DFT results

According to r2SCAN, CoGaGe (P21/m) has a formation energy of -0.06 eV per atom. At the r²SCAN+rVV10 level, C7Nb10 (C2/m) shows a formation energy of -0.63 eV per atom. At the r2SCAN level, B4MoTa2Ti3 (P2/m) shows a formation energy of -0.74 eV per atom. According to r²SCAN+rVV10, vulcanite CuTe (Pmmn) has a formation energy of -0.07 eV per atom. Experimentally, it has a formation enthalpy of -23.19 kJ/mol (powder, 298 K, high-speed emf). According to r2SCAN, Li2NiSn2 (I4_1/amd) has a formation energy of -0.34 eV per atom. According to r2SCAN, GaIr7O48Sr24 (P-1) has a formation energy of -2.29 eV per atom. At the r2SCAN level, Cd4Ge2Sr (Cmmm) shows a formation energy of -0.26 eV per atom. At the r2SCAN level, La4Pt3Te (Cmcm) shows a formation energy of -1.36 eV per atom. At the r2SCAN level, Hf15O32V (Im-3m) shows a formation energy of -3.68 eV per atom. According to r2SCAN, AlFe8Ta2Ti (P3m1) has a formation energy of -0.14 eV per atom. At the PBE0 level, orthorhombic calcium titanium trioxide shows a formation energy of -3.30 eV per atom. Experimentally, it has a formation enthalpy of -1661 kJ/mol (perovskite, 298.15 K). At the r²SCAN+rVV10 level, AgZnInSe3 (I-42d) shows a formation energy of -0.59 eV per atom. According to r2SCAN, CLa8O26Si5Sr2 (P1) has a formation energy of -3.43 eV per atom. According to r²SCAN+rVV10, LiTa3O8 (P21/c) has a formation energy of -3.08 eV per atom. At the r2SCAN level, Al4C12Nb16O (P6_3/mmc) (ISPIN = 1) shows a formation energy of -0.75 eV per atom. At the r2SCAN level, Ag3LiMg (P4/mmm) shows a formation energy of -0.14 eV per atom. According to r2SCAN, ordered Rb0.25Na0.75Li3GeO4 (I4/m) has a formation energy of -2.09 eV per atom. At the r2SCAN level, ordered Hf0.5Zr0.5O2 (P2_1/c) shows a formation energy of -3.72 eV per atom. According to r2SCAN, AgBeZr (Cmcm) has a formation energy of -0.18 eV per atom. According to r2SCAN, Rb2SrBr4 (Cmce) has a formation energy of -2.15 eV per atom. At the r2SCAN level, CaMg8Cu4 (I4/mmm) shows a formation energy of -0.06 eV per atom. At the r2SCAN level, Al2N2Ti3V (P3m1) shows a formation energy of -1.18 eV per atom. At the r2SCAN level, CaO4Y (Cm) shows a formation energy of -2.59 eV per atom. At the HSE06 level, BeP4Si2Zn (I-4) shows a formation energy of -0.41 eV per atom.